Simulation summary

GW (G₀W₀@HSE06) predicts that monoclinic AgZn2GaSe4 in Pm, #6 has a calculated energy band gap of 1.13 eV.

GW (G₀W₀@r2SCAN) gives MgV2O6 in C2/c a calculated energy band gap of 4.99 eV.

HSE06 predicts that monoclinic RbPuV2O8 in C2/m, #12 has a calculated energy band gap of 2.60 eV.

HSE06 predicts that trigonal CaScRuO6 in P-31c, #163 has a calculated energy band gap of 0.93 eV.

r²SCAN gives monoclinic Co3CrS4 in Cm, #8 a calculated energy band gap of 0.33 eV.

HSE06 gives triclinic Cu3NiF6 in P-1, #2 a calculated energy band gap of 0.15 eV.

When Ta2NiS5 (Cmcm) is measured, the band gap is 0.3 eV (single crystal, 15 K, electronic Raman scattering). G₀W₀@HSE06 predicts that Ta2NiS5 in Cmcm (on the HSE06 structure) has a calculated energy band gap of 0.60 eV.

Experiment gives Cu3VS4 (P-43m) a band gap of 1.3 eV (infrared absorption edge). G₀W₀@PBE gives sulvanite (Cu3VS4) (geometry optimized with r2SCAN) a calculated energy band gap of 2.09 eV.

GW (G₀W₀@r2SCAN) predicts that hexagonal AgCuGa2O4 in P-6m2, #187 has a calculated energy band gap of 1.63 eV.

HSE06 predicts that trigonal YMn2O6 in P-31m, #162 has a calculated energy band gap of 0.46 eV.

GW (G₀W₀@r2SCAN) gives triclinic lanthanum disilicate in P1, #1 a calculated energy band gap of 7.12 eV.

HSE06 gives a random alloy of CdSn0.65Ge0.35As2 in I-42d a calculated energy band gap of 0.32 eV.

HSE06 predicts that triclinic Nb2Br8Cl in P-1, #2 has a calculated energy band gap of 0.67 eV.

HSE06 predicts that hexagonal LaCeH2S2 in P-6m2, #187 has a calculated energy band gap of 2.45 eV.

GW (G₀W₀@r2SCAN) predicts that tetragonal AgCuAl2Te4 in I-4, #82 has a calculated energy band gap of 2.33 eV.

In experiments on K3Cu3Th2S7 (Cmcm), the optical gap is 2.49 eV (at an unstated temperature, by optical spectroscopy). HLE17 predicts that orthorhombic K3Cu3Th2S7 in Cmcm, #63 (geometry optimized with r2SCAN) has a calculated energy band gap of 1.84 eV.